DFT results

We ran DFT (r2SCAN) on Ba2PrSbO6 (space group R-3, rhombohedral) (at 300 K) and found that its frequency at 50% cumulative lattice thermal conductivity for 100 nm grains is 132 cm-1 and its frequency at 90% cumulative lattice thermal conductivity for 100 nm grains is 409 cm-1.
When BaGeP2 (space group I-42d, tetragonal) (at 600 K) is calculated with r2SCAN+rVV10, the intragranular κ_lat along the a axis (grain size 100 nm) is 0.84 W/m·K, the lattice thermal conductivity along the b axis within a single 100 nm grain is 0.84 W/m·K and the lattice thermal conductivity κL of an individual 100 nm crystallite along the c axis is 0.54 W/m·K.
We ran r2SCAN+rVV10 on BaAu2SiSe4 (space group I222) (at 300 K) and found that its intragranular κ_lat along the a axis (grain size 100 nm) is 1.3 W/m·K, its lattice thermal conductivity along the b axis within a single 100 nm grain is 0.41 W/m·K and its lattice thermal conductivity κL of an individual 100 nm crystallite along the c axis is 0.85 W/m·K.
We ran r2SCAN+rVV10 on rubidium tetrachloroaurate (RbAuCl4) (space group C2/c, monoclinic) and found that its ω_max is 364 cm-1, its highest Γ-point LO phonon wavenumber is 360 cm-1, its average phonon wavenumber is 151 cm-1, its Debye characteristic temperature from the first moment of the phonon spectrum is 290 K, its width of the widest forbidden frequency range between phonon bands is 125 cm-1 and its energy of zero-point lattice vibrations is 28.1 meV per atom.
When cubic perovskite neodymium aluminate (space group Pm-3m, cubic) is calculated with DFT (r2SCAN) (remark: without LO-TO splitting), the highest-frequency Γ mode without LO–TO splitting is 712 cm-1.
We ran HSE06 + spin-orbit coupling on wurtzite copper hydride and found that its ni(900 K) is 1.3e+16 cm⁻³.
We ran r2SCAN+rVV10 on BaSe (space group Pm-3m) and found that its shortest Ba–Se bond length is 3.42 angstrom.
When the Co 2p core level of Co2C (space group Pnnm) (reference: CoTe2, in space group 164) is calculated with DFT (r2SCAN), the electron binding energy with the Fermi level taken as zero is 778.22 eV, the core-level binding energy shift is 0.16 eV, the core-level shift in the initial-state approximation is 0.50 eV and the relaxation contribution to the binding energy shift is -0.34 eV.
When BaSrMgAs2 (space group Cmc21) (at 300 K) is calculated with r2SCAN+rVV10, the intragranular κ_lat along the a axis (grain size 100 nm) is 2.0 W/m·K, the lattice thermal conductivity along the b axis within a single 100 nm grain is 0.88 W/m·K and the lattice thermal conductivity κL of an individual 100 nm crystallite along the c axis is 1.5 W/m·K.
We ran DFT (r2SCAN) on Sc4TiN5 (space group I4/mmm, tetragonal) and found that its Sc root mean square displacement (1D RMSD) at 0 K is 0.037 angstrom, its Ti root mean square displacement (1D RMSD) at 0 K is 0.042 angstrom and its N root mean square displacement (1D RMSD) at 0 K is 0.051 angstrom.
We ran r2SCAN+rVV10 on K4HgP2 (space group R-3m, rhombohedral) (at 300 K) and found that its frequency at 50% cumulative lattice thermal conductivity for 100 nm grains is 34 cm-1 and its frequency at 90% cumulative lattice thermal conductivity for 100 nm grains is 114 cm-1.
We ran DFT (r2SCAN) on ThAgPO (space group P4/nmm, tetragonal) and found that its Th-projected mean phonon frequency is 110 cm-1, its Ag-projected mean phonon frequency is 101 cm-1, its P-projected mean phonon frequency is 241 cm-1 and its O-projected mean phonon frequency is 372 cm-1.
When n-type carriers in strontium stannate (SrSnO3) (space group Imma, orthorhombic) is calculated with r2SCAN + spin-orbit coupling, the 900 K Seebeck coefficient when doped to 1e+18 carriers per cubic centimeter is -497 μV/K, the 900 K Seebeck coefficient when doped to 1e+19 carriers per cubic centimeter is -301 μV/K and the 900 K Seebeck coefficient when doped to 1e+20 carriers per cubic centimeter is -127 μV/K.
We ran DFT (r2SCAN) on Ba5SrO6 (space group C2/m) and found that its high-frequency relative permittivity is 3.84, its lattice contribution to the static dielectric constant is 44.1, its index of refraction is 1.96, its linear birefringence is 0.000, its normal-incidence reflectivity from ε∞ is 0.105 and its electronic polarizability is 28.7 Å³ per formula unit.
When SrMgGe (space group P4/nmm) (at 600 K) is calculated with DFT (r2SCAN), the phonon frequency below which 50% of the heat is carried is 73 cm-1 and the phonon frequency below which 90% of the heat is carried is 133 cm-1.
When bismuth diselenide (BiSe2) (space group C2/m, monoclinic) is calculated with r2SCAN and r2SCAN+rVV10, the high-frequency relative permittivity is 12.1, the lattice contribution to the static dielectric constant is 29.5, the index of refraction is 3.48, the linear birefringence is 0.694, the normal-incidence reflectivity from ε∞ is 0.306 and the electronic polarizability is 16.6 Å³ per formula unit.
We ran r2SCAN + spin-orbit coupling on p-type conduction in SrMgNiH4 (space group P213, cubic) and found that its 600 K Seebeck coefficient when doped to 1e+18 carriers per cubic centimeter is 808 μV/K, its 600 K Seebeck coefficient when doped to 1e+19 carriers per cubic centimeter is 610 μV/K, its 600 K Seebeck coefficient when doped to 1e+20 carriers per cubic centimeter is 412 μV/K and its 600 K Seebeck coefficient when doped to 1e+21 carriers per cubic centimeter is 213 μV/K.
We ran DFT (r2SCAN) on barium vanadium sulfide (BaVS3) (space group Cc, monoclinic) and found that its E_hull is 6 meV per atom, its cohesive energy is 4.78 eV atom⁻¹ and its D_calc is 3.98 g cm⁻³. In experiments on BaVS3 (hexagonal, P63/mmc), the density is 4.28 g/cm³ (X-ray diffraction).
We ran r2SCAN+U on BaCoP2O7 (space group P-1, triclinic) (at 300 K) and found that its lattice heat conductivity is 1.9 W/m·K, its lattice thermal conductivity κl in the absence of isotopic disorder is 1.9 W/m·K, its lattice thermal conductivity at a grain size of 100 nm is 1.5 W/m·K, its lattice thermal diffusivity is 0.90 mm²/s, its isochoric volumetric heat capacity is 2.13 MJ/(m³ K) and its anharmonic phonon line width in % of frequency (heat-capacity-weighted average) is 2.5.
We ran hybrid DFT (HSE06) on dicesium lithium hexacyanochromate(III) (Cs2LiCr(CN)6) (space group Fm-3m, cubic) and found that its high-frequency relative permittivity is 2.46, its index of refraction is 1.57, its linear birefringence is 0.000, its normal-incidence reflectivity from ε∞ is 0.049 and its electronic polarizability is 24.4 Å³ per formula unit.
We ran DFT (r2SCAN) on Ca2AlTaO6 (space group P21/c, monoclinic) and found that its Ca root mean square displacement (1D RMSD) at 298 K is 0.080 angstrom, its Al root mean square displacement (1D RMSD) at 298 K is 0.058 angstrom, its Ta root mean square displacement (1D RMSD) at 298 K is 0.051 angstrom and its O root mean square displacement (1D RMSD) at 298 K is 0.074 angstrom.
When spinel ZnCo2S4 is calculated with DFT (r2SCAN), the average LO phonon energy is 26 meV.
We ran DFT (r2SCAN) on CuAu-ordered GaAlAs2 (at 600 K) and found that its phonon frequency below which 50% of the heat is carried is 60 cm-1 and its phonon frequency below which 90% of the heat is carried is 121 cm-1.
When VSn2 (space group Fddd, orthorhombic) is calculated with DFT (r2SCAN), the V/N is 21 Å³ per atom. Measurements on it find a volume of 20.24 Å³/atom (diffraction).
When Ca2MgBiN (space group P4/mmm, tetragonal) is calculated with DFT (r2SCAN), the Ca root mean square displacement (1D RMSD) at 0 K is 0.050 angstrom, the Mg root mean square displacement (1D RMSD) at 0 K is 0.064 angstrom, the Bi root mean square displacement (1D RMSD) at 0 K is 0.034 angstrom and the N root mean square displacement (1D RMSD) at 0 K is 0.059 angstrom.
We ran DFT (r2SCAN) on TaSb3O8 (space group Pc) (remark: signs depend on the cell's orientation) and found that its piezoelectric strain tensor component d11 is -0.7 pC/N, its piezoelectric strain tensor component d12 is -0.4 pC/N, its piezoelectric strain tensor component d13 is -0.2 pC/N, its piezoelectric strain tensor component d15 is 11.3 pC/N, its piezoelectric strain tensor component d24 is -10.0 pC/N and its piezoelectric strain tensor component d26 is 2.8 pC/N.
We ran r2SCAN+rVV10 on ScPS4 (space group P-1) (at 600 K) and found that its intragranular κ_lat along the a axis (grain size 100 nm) is 2.3 W/m·K, its lattice thermal conductivity along the b axis within a single 100 nm grain is 1.5 W/m·K and its lattice thermal conductivity κL of an individual 100 nm crystallite along the c axis is 0.49 W/m·K.
We ran r2SCAN + spin-orbit coupling on marcasite-type ruthenium diantimonide (space group Pnnm, orthorhombic) (remark: The undoped crystal's own electrons and holes change the coefficient by 10 μV/K or more up to 10¹⁸ per cm³ at 300 K, up to 10²⁰ at 600 K and up to 10²⁰ at 900 K, and the second set's often at heavier doping and lower temperature too. Those values hang on the gap, and on giving electrons and holes the same relaxation time. HSE06 gives these bands a gap of 0.52 eV) and found that its undoped electrical conductivity over relaxation time at 300 K is 0.081 ×10¹⁸ per Ω m s, its undoped electrical conductivity over relaxation time at 600 K is 1.3 ×10¹⁸ per Ω m s and its undoped electrical conductivity over relaxation time at 900 K is 4.8 ×10¹⁸ per Ω m s.
We ran r2SCAN+U on NaLiNi(PO4)F (space group P21/c) (at 600 K) and found that its cubic-to-harmonic force ratio in percent at classical thermal displacements is 21, its percent of heat-carrying phonon scattering due to four-phonon processes is 27 and its percentage contribution of tunneling to thermal conductivity is 51.
We ran r2SCAN+rVV10 on YPSe2S2 (space group P-1, triclinic) and found that its Y-projected mean phonon frequency is 137 cm-1, its P-projected mean phonon frequency is 395 cm-1, its Se-projected mean phonon frequency is 141 cm-1 and its S-projected mean phonon frequency is 250 cm-1.
We ran r2SCAN + spin-orbit coupling on p-type conduction in dolomite-type CaSn(BO3)2 and found that its 300 K Seebeck coefficient when doped to 1e+18 carriers per cubic centimeter is 766 μV/K, its 300 K Seebeck coefficient when doped to 1e+19 carriers per cubic centimeter is 568 μV/K, its 300 K Seebeck coefficient when doped to 1e+20 carriers per cubic centimeter is 371 μV/K and its 300 K Seebeck coefficient when doped to 1e+21 carriers per cubic centimeter is 180 μV/K.
We ran DFT (r2SCAN) on rubidium tungstate (Rb2WO4) (space group C2/m, monoclinic) and found that its ω_max is 939 cm-1, its average phonon wavenumber is 291 cm-1, its Debye characteristic temperature from the first moment of the phonon spectrum is 559 K, its width of the widest forbidden frequency range between phonon bands is 465 cm-1, its energy of zero-point lattice vibrations is 54.2 meV per atom and its gravimetric heat capacity at constant volume (298 K) is 0.338 J/(g K).